Calculated properties

Crystal	Space group	Case	Theory	Remark	Highest Γ-point phonon frequency [cm^-1]	measured
moganite (SiO2)	C2/c	+3% biaxial strain in the (100) plane	r2SCAN	without LO-TO splitting	1207	unstrained SiO2 (rutile (stishovite), P42/mnm): highest zone-centre phonon 967 cm⁻¹ (Raman scattering)
PdZrF6	R-3	-	PBEsol	without LO-TO splitting	627	-
TiPtZn	P-3m1	-	MACE-MPA-0 (machine-learned potential)	without LO-TO splitting	255	-
InGa2BPN3	Cm	-	HSE06	without LO-TO splitting	1013	-
Rb4HCl3	Cmmm	-	PET-MAD-S 1.6+D3(BJ) (machine-learned potential)	without LO-TO splitting	503	-
Au2AgIn2Sn	P-4m2	-1.5% biaxial strain in the (001) plane	PBEsol	without LO-TO splitting	156	-
Au3SeF2	Immm	-	SevenNet-0 (machine-learned potential)	without LO-TO splitting	179	-
NbRuP	F-43m	-	PBEsol	without LO-TO splitting	285	-
Zr5Ni3	P4/mmm	on the lattice of Ti5Ni3	r2SCAN	without LO-TO splitting	293	-
Co2ZnGe2	P-3m1	on the lattice of Co2SiGe2	SevenNet-l3i5 (machine-learned potential)	without LO-TO splitting	268	-
ZnSiAs2	Pna21	-	PBEsol	without LO-TO splitting	401	-
ScPO4	P21/c	-	PBEsol	without LO-TO splitting	866	-
Mg2Cd3O5	I4/mmm	-	PBEsol	without LO-TO splitting	572	-
BaMgIn3	I-4m2	-0.5% biaxial strain in the (001) plane	PBEsol	without LO-TO splitting	199	-
CaYIr4	F-43m	+3% biaxial strain in the (001) plane	r2SCAN	without LO-TO splitting	231	-
ZnIn2GeO6	R-3	-	r2SCAN	without LO-TO splitting	692	-